{"formula": "ZnFeSSe", "sg": "#8", "xc": "vdW-DF-cx", "largest spin moment on one atom [μB]": 3.170}
{"formula": "fluorite-type CoSi2", "sg": "Fm-3m", "case": "+1.6% biaxial strain in the (001) plane", "xc": "PBEsol", "volume [Å³ per atom]": 13, "experimental value": "unstrained CoSi2 (Fm-3m): volume 12.87 Å³/atom (diffraction)"}